[DFT-LDA] Zr2CuAs4 in P-4m2: atomic volume = 17.6 A^3/atom
[EAM (force field)] Pt₂PdFe in P4/mmm, -1.5% uniaxial strain along [110]: atomic volume = 13.8 A^3/atom
[GGA-PBEsol] GaZn₂CuTe₄ in I4̄2m: atomic volume = 27.3 A^3/atom
[AM05] CuKTe in Cmcm: atomic volume = 42.2 A^3/atom; vs measured: CuKTe (P63/mmc): volume = 28.57 Å³/atom (diffraction)
[vdW-DF3-opt2] Ba2ReH7 in Cm, -0.8% biaxial strain in the (001) plane: atomic volume = 14.0 A^3/atom
[r2SCAN50] ZnCd₂O₃ in Cc, at 5 GPa: atomic volume = 13.7 A^3/atom
[GGA-PBEsol] KGaSnS4 in I-4, -0.75% biaxial strain in the (001) plane: atomic volume = 27.7 A^3/atom
[WC] Sr₃Na₃AsSb₂ in P6̄2m, at 6 GPa: atomic volume = 25.9 A^3/atom
[GGA-PBEsol] ordered K₀.₅Na₀.₅AgC₂N₂ in P2/m, at 6 GPa: atomic volume = 14.5 A^3/atom
[SevenNet-l3i5 (machine-learned potential)] PdCaF₆ in Fm3̄m: atomic volume = 18.3 A^3/atom; vs measured: PdCaF6 (R-3): volume = 14.18 Å³/atom (diffraction)
[LAK] Al₃IrMg₂ in R3̄m: atomic volume = 16.6 A^3/atom
[r²SCAN] InB₃N₄ in Cm, +0.5% biaxial strain in the (001) plane: atomic volume = 8.7 A^3/atom